Computed values

Experiment gives GaTe (C2/m) a hole mass of 0.6 m_e (single crystal, density-of-states mass from a fit to Hall data). With a calculation of effective masses (r2SCAN on HSE06+D3's structure, without spin-orbit coupling), we obtain for GaTe (space group R-3m) an absolute CBM offset between spin channels of 0.00 eV, a vertical energy gap from the conduction band edge to the next band up of 1.58 eV, a minimum VB1–VB2 splitting over states near the VBM of 1.25 eV, a hole effective mass in the lightest direction of 0.10 m0, a hole effective mass in the heaviest direction of 0.66 m0 and an abs(E_v↑ − E_v↓) of 0.00 eV.
With a calculation of effective masses (r2SCAN on HSE06's structure, without spin-orbit coupling), we obtain for Ca7Mo4O19 (space group C2/m, no. 12) an absolute CBM offset between spin channels of 0.00 eV, a vertical energy gap from the conduction band edge to the next band up of 0.12 eV, a minimum VB1–VB2 splitting over states near the VBM of 0.01 eV, a hole effective mass in the lightest direction of 3.50 m0, a hole effective mass in the heaviest direction of 13.42 m0 and an abs(E_v↑ − E_v↓) of 0.00 eV.
With a calculation of effective masses (r2SCAN on HSE06's structure, without spin-orbit coupling), we obtain for Cd4SeS3 (space group R3m, no. 160) an absolute CBM offset between spin channels of 0.00 eV, a vertical energy gap from the conduction band edge to the next band up of 1.58 eV, a minimum VB1–VB2 splitting over states near the VBM of 0.00 eV, a hole effective mass in the lightest direction of 0.71 m0, a hole effective mass in the heaviest direction of 31.83 m0 and an abs(E_v↑ − E_v↓) of 0.00 eV.
Calculations on In2Se5 (space group C2/c, no. 15) with a calculation of effective masses (r2SCAN on HSE06+D3's structure, without spin-orbit coupling) yield an absolute CBM offset between spin channels of 0.00 eV, a vertical energy gap from the conduction band edge to the next band up of 0.11 eV, a minimum VB1–VB2 splitting over states near the VBM of 0.00 eV, a hole effective mass in the lightest direction of 1.15 m0, a hole effective mass in the heaviest direction of 14.44 m0 and an abs(E_v↑ − E_v↓) of 0.00 eV.